Simulation summary

Compound; Symmetry; System; Method; Remark; Result; experimental value
wurtzite magnesium selenide; -; under biaxial strain of +2.4% in the (10-10) plane; r2SCAN; -; calculated smallest direct gap 3.142 eV; unstrained MgSe (zinc blende, F-43m): band gap = 4.05 eV (300 K)
intermetallic LuCuGa; P63/mmc, no. 194; -; HISS+SOC; -; volume 18.3 Å³ per atom; -
β-gallium sesquioxide; -; uniaxial [100] strain of -2.4%, laterally clamped; HSE06; -; calculated smallest direct gap 4.320 eV; unstrained Ga2O3 (β, C2/m): smallest direct gap = 4.9 eV (ARPES)
BeCdZn2S4 (beryllium cadmium zinc sulfide); Cm, no. 8; -; r2SCAN; -; "lowest optical phonon at the zone centre (negative if imaginary) 58.77 cm⁻¹; mean electronic relative permittivity 5.361; long-wavelength refractive index (mean over directions) 2.315"; -
Sr2HfPtO6 (strontium hafnium platinum oxide); C2/m, no. 12; -; PBEsol; doubtful; hole mass (harmonic mean over directions) 3.595 m_e; -
TaNb2WP4 (tantalum niobium tungsten phosphide); Pmm2, no. 25; -; PBEsol; -; "density of states within about 0.2 eV of the Fermi level 0.403 states/eV per atom; shear modulus (Hill average) 127.2 GPa; Young's modulus (Hill average) 320.1 GPa; Poisson's ratio (Hill average) 0.258; longitudinal speed of sound in a polycrystal 6.500 km/s; transverse speed of sound in a polycrystal 3.711 km/s"; -
intermetallic Co3Zn; P-6m2, no. 187; -; PBEsol; -; "density of states within about 0.2 eV of the Fermi level 0.965 states/eV per atom; mean Fermi velocity 2.604 10⁵ m/s; spin polarisation near the Fermi level -48.56 %; shear modulus (Hill average) 73.67 GPa; Young's modulus (Hill average) 196.4 GPa; elastic constant C11 290.6 GPa"; -
B1 titanium(IV) carbide; -; +0.5% [110] uniaxial strain; r2SCAN; -; "density 4.893 g/cm³; mean distance to the nearest neighbour 2.162 Å; shortest distance from Ti to its first shell of neighbours 2.162 Å; longest distance from Ti to its first shell of neighbours 2.168 Å; mean transverse strain -0.109 %"; unstrained TiC (face centered cubic, Fm-3m): density = 4.92 g/cm³
CaMg2Se3 (calcium magnesium selenide); Immm, no. 71; at the lattice parameters of CaMg2S3; N12-SX; -; calculated band gap 3.19 eV; -
Fe3Ge (iron germanide); Fm-3m, no. 225; -2.4% [111] uniaxial strain; r²SCAN+rVV10; -; "density of states within about 0.2 eV of the Fermi level 0.737 states/eV per atom; mean Fermi velocity 3.729 10⁵ m/s; spin polarisation near the Fermi level -47.79 %; largest spin moment on one atom 2.692 μB; energy relative to the unstrained cell 5.550 meV/atom; uniaxial stress, positive in tension -6.984 GPa"; unstrained Fe3Ge (Pm-3m): ordered moment = 2.2 μB (for Fe, by magnetisation measurements)
alpha-SnS; Pnma; +3% biaxial strain in the (100) plane; DD-RSH-CAM; doubtful: the result may owe much to the strain of another method's geometry; calculated smallest direct gap 1.730 eV; unstrained SnS (orthorhombic, Pnma): smallest direct gap = 1.3 eV
intermetallic CaZr2Ag2; I4/mmm, no. 139; -; HISS; -; density of states within about 0.2 eV of the Fermi level 1.004 states/eV per atom; -
Al1 Ba2 Cl1 O3; P4/nmm, no. 129; -; r2SCAN; -; static dielectric constant 15.1; -
CdPbAs2 (cadmium lead arsenide); P-4m2, no. 115; -; LDA; -; mean Fermi velocity 4.328 10⁵ m/s; -
wolframite nickel tungsten oxide; -; under biaxial strain of +3% in the (100) plane; r2SCAN; not the ground state; volume 10.9 Å³ per atom; unstrained NiWO4 (P2/c): volume = 10.65 Å³/atom (diffraction)
ordered Sn0.5Ge0.5S2; I-4, no. 82; under biaxial strain of +3% in the (100) plane; sX-LDA; -; calculated band gap 2.73 eV; -
Na2ThSnS4; P2/m; -; r2SCAN; without LO-TO splitting; highest zone-center phonon frequency 292 cm⁻¹; -
hafnium monosulfide; I41md, no. 109; -; r2SCAN; -; volume 17.1 Å³ per atom; -
Sr2Ni2Si5Ge; Amm2; at 6 GPa; MACE-MPA-0 (machine-learned potential); -; volume 16.8 Å³ per atom; -
wurtzite GaN; P63mc; +3% biaxial strain in the (10-10) plane, other dimensions held; PBE0; -; lowest optical phonon at the zone centre (negative if imaginary) 145.1 cm⁻¹; -
LaYAuZn; F-43m; -; PET-OMat-S (machine-learned potential); -; bulk modulus 63 GPa; -
intermetallic LuRhPtAu; Pmmm, no. 47; -; PBEsol; without LO-TO splitting; highest zone-center phonon frequency 177 cm⁻¹; -
As3 Sc1 Se6; R3m, no. 160; -; r²SCAN+D3(BJ); -; lowest optical phonon at the zone centre (negative if imaginary) 12.29 cm⁻¹; -
Ba4ZnO5 (barium zinc oxide); I4, no. 79; -; AK13; -; hole mass (harmonic mean over directions) 1.698 m_e; -
BaCa2Zn; P4/mmm; -; LDA; -; volume 31.3 Å³ per atom; -
intermetallic Pd2CuSn4; R-3m, no. 166; under an applied pressure of 1 GPa; r2SCAN; -; "lattice constant a 4.287 Å; lattice constant c 27.14 Å; density 8.664 g/cm³; mean distance to the nearest neighbour 2.664 Å; shortest distance from Sn to its first shell of neighbours 2.679 Å; longest distance from Sn to its first shell of neighbours 3.430 Å"; -
stannic sulfide; Fd-3m, no. 227; -; CHGNet 0.3.0 (machine-learned potential); without LO-TO splitting; highest zone-center phonon frequency 291 cm⁻¹; SnS2 (P-3m1): highest zone-centre phonon = 339 cm⁻¹ (single crystal, room-temperature far-infrared reflectivity)
SrCa2Cd3O6 (strontium calcium cadmium oxide); C2/m, no. 12; -; HSE06; -; "density 5.990 g/cm³; mean distance to the nearest neighbour 2.329 Å; lattice constant a 5.827 Å; lattice constant b 10.29 Å; lattice constant c 5.861 Å; β of the conventional cell 108.5 °"; -
F1 H4 N1; P63mc, no. 186; under an applied pressure of 12 GPa; HSE06+BSE; -; "binding energy of the lowest direct exciton 1.429 eV; refractive index at 589 nm with excitons 1.475"; F1 H4 N1 (solid, P63mc) at ambient pressure: refractive index = 1.315 (at 589 nm)
Au3AlGa2Se6 (gold aluminum gallium selenide); C2/m, no. 12; -; r2SCAN; -; formation energy -0.44 eV per atom; -
CuNiCrS4; I222; -; PBEsol+DMFT; -; "largest lasting moment of a d shell in the paramagnet 0.284 μB; largest instantaneous moment of a d shell 1.865 μB; mass enhancement of the quasiparticles 1.383"; -
L12 PtCu3; -; -; SCAN+rVV10; -; formation energy -0.19 eV per atom; formation enthalpy = -43.2 kJ/mol